DFT-PBEsol gives Sn substituting for Ga in Al2GaInN4 (#6) (1 of 4 replaced) an a-axis length of 5.298 Å, a b lattice parameter of 3.246 Å, a c-axis lattice parameter of 5.655 Å, an average bond length at the dopant site (4 nearest neighbors) of 2.128 Å and a relative change in mean atomic volume of 2.705 %.
r2SCAN+rVV10 predicts that 2H-MoTe2 (#194) has a volume of 25.8 Å³/atom. Measurements on MoTe2 (P63/mmc) find a volume of 24.96 Å³/atom (diffraction).
MACE-MPA-0 (machine-learned potential) predicts that CoMnGe (#194) has a volume of 12.6 Å³/atom.
DFT-PBEsol predicts that In substituting for Ge in rhombohedral perovskite CsGeBr3 (1 of 7 replaced) has an a-axis length of 7.777 Å, a c-axis lattice parameter of 9.571 Å, an average bond length at the dopant site (6 nearest neighbors) of 2.830 Å and a relative change in mean atomic volume of 0.296 %.
DFT-PBEsol predicts that a PbF2(111) slab (#225) (t_film = 17.0 Å) has a surface formation energy of 0.23 J/m².
DFT-PBEsol predicts that neutral antisite In on the As sublattice (next to 4 In) in GaIn2PAs2 (#156) (24 atoms per supercell, pure elements as reference) (remark: doubtful) has an E_f of 1.68 eV.
r2SCAN+D4 predicts that an isolated sheet of GaSe has an ionisation energy of 6.05 eV.
MACE-MPA-0 (machine-learned potential) predicts that AgCuNi4Te8 (#216) has a vt (polycrystal) of 1.487 km/s and an elastic-constant Debye temperature TD of 173.9 K.